| Formula | Space group | Theory | Remark | Cell volume per atom [Å3/atom] | lab value |
|---|---|---|---|---|---|
| CsCl-type RuV | - | HSEsol | doubtful: a missing or small moment may come from starting with too little spin, or none | 12.8 | volume 13.50 Å³/atom (diffraction) |
| NiCu2Al | I-4m2 | MACE-MPA-0 (machine-learned potential) | - | 12.0 | - |
| TiIr8 | I4/mmm | PET-OMat-S (machine-learned potential) | - | 14.6 | - |
| NbV<sub>3</sub>Cr<sub>2</sub>Co<sub>2</sub> intermetallic | I4mm, #107 | r²SCAN | doubtful | 12.9 | - |
| Na2Li2CaBi2 | R-3m | HSE06 | - | 26.5 | - |
| strontium calcium selenide (SrCaSe<sub>4</sub>) | P4/nbm, #125 | vdW-DF-cx | - | 25.9 | - |
| CoSrSeO<sub>6</sub> | P312, #149 | MACE-MPA-0 (machine-learned potential) | - | 12.7 | - |
| Ir3Zn | Imm2 | PET-OMat-S (machine-learned potential) | - | 14.4 | - |
| IrCo4Ni3 | P3m1 | MACE-MPA-0 (machine-learned potential) | - | 11.7 | - |
| tritin tetroxide | Pbam, #55 | PBEsol | - | 15.8 | - |
| ZrCuSi2 | P4/nmm | MACE-MPA-0 (machine-learned potential) | - | 15.5 | - |
| titanium ruthenium silicide (TiRuSi) | P-62m, #189 | r²SCAN | - | 14.2 | TiRuSi (Ima2): volume 14.16 Å³/atom (diffraction) |
| yttrium lutetium silicide (Y<sub>3</sub>LuSi<sub>4</sub>) | Cm, #8 | r²SCAN | - | 21.3 | - |
| hafnium zirconium titanium nitride (HfZr<sub>2</sub>Ti<sub>2</sub>N<sub>5</sub>) | Immm, #71 | r²SCAN | - | 11.0 | - |
| hafnium cobalt silicide (HfCoSi) | Pnma, #62 | r²SCAN | - | 14.2 | - |
| Cd<sub>2</sub>MgSTe<sub>2</sub> | Immm, #71 | PBEsol | - | 24.3 | - |
| Zr<sub>2</sub>CoNiBi<sub>2</sub> intermetallic | P-4m2, #115 | r2SCAN+rVV10 | - | 19.7 | - |
| BiPt<sub>4</sub>Sb<sub>3</sub>Se<sub>4</sub> | Cm, #8 | PBEsol | - | 22.4 | - |
| MgCdCu<sub>3</sub>Ga intermetallic | P6<sub>3</sub>mc, #186 | r²SCAN | - | 14.6 | - |
| Cs2UI5Br | I4mm | PET-OMat-S (machine-learned potential) | - | 49.7 | - |
| CaNbIr<sub>2</sub>Al intermetallic | I-4m2, #119 | SevenNet-0 (machine-learned potential) | - | 19.6 | - |
| lithium actinium phosphide (Li<sub>3</sub>AcP<sub>2</sub>) | P-3m1, #164 | PBEsol | - | 18.4 | - |
| Mn<sub>4</sub>Cr<sub>3</sub>Ru intermetallic | Pmmm, #47 | OFR2 | doubtful | 12.3 | - |
| Li<sub>8</sub>Ca<sub>2</sub>As<sub>3</sub>P | Pm, #6 | PET-OMat-S (machine-learned potential) | - | 17.7 | - |
| Ag2Cr2SiS6 | C2/m | PET-OMat-S (machine-learned potential) | not the ground state | 20.7 | - |
| EuZn<sub>2</sub> intermetallic | Imma, #74 | PBEsol | - | 20.6 | - |
| cesium bismuth oxide (Cs<sub>2</sub>Bi<sub>2</sub>O<sub>5</sub>) | P1, #1 | MACE-MPA-0 (machine-learned potential) | doubtful: it relaxed to a cell whose proportions differ from the given one's by over 8% | 24.3 | - |
| Hf<sub>2</sub>NiCu<sub>3</sub>Ga<sub>2</sub> intermetallic | P3m1, #156 | PBEsol | - | 14.5 | - |
| TaZr<sub>2</sub>S<sub>5</sub>Te | Cm, #8 | r2SCAN+rVV10 | - | 23.4 | - |
| Sc<sub>3</sub>Hf<sub>4</sub>Zr<sub>4</sub> intermetallic | Immm, #71 | PBEsol | - | 22.1 | - |
| Mg<sub>4</sub>Au<sub>6</sub>InHg intermetallic | P2/m, #10 | PBEsol | - | 17.9 | - |
| NbWRh<sub>2</sub>Ni<sub>4</sub> intermetallic | Cmmm, #65 | HSE06 | - | 12.6 | - |